First-principles data

CoReS4 (Cmmm) by r2SCAN => lattice parameter a 7.444 angstrom, b 7.570 angstrom, length of lattice vector c 3.546 angstrom, density ρ 6.204 g cm⁻³, ⟨d_NN⟩ 2.268 angstrom
Sn6H18F2N2Pd (C2/m), at 3 GPa by MN15 => calculated minimum direct band gap 5.051 eV
B19 TiPt (Pmma), uniaxial strain ε = +4.5% along [010] by r²SCAN+rVV10 => V/N 16 Å^3/atom; vs measured: unstrained TiPt (Pm-3m): volume = 16.26 Å³/atom (diffraction)
Co4CuAl5 (R-3m), +3% (0001) biaxial strain by WC => mean density of states in a window of roughly ±0.2 eV centred on E_F 0.601 states/eV per atom
Fe2MnNi (Fm-3m), keeping the Fe2MnPt lattice by WC => net spin moment 2.4 μB per atom
Au2CdPbS4 (Pmn21) by PET-OMat-S (machine-learned potential) => V/N 27 Å^3/atom
Mn4Co3Ni (I4/mmm) by PBEsol => bulk modulus B_0 205 GPa
ZrNiCuSi2 (I-4m2) by PBEsol => bulk modulus B_0 174 GPa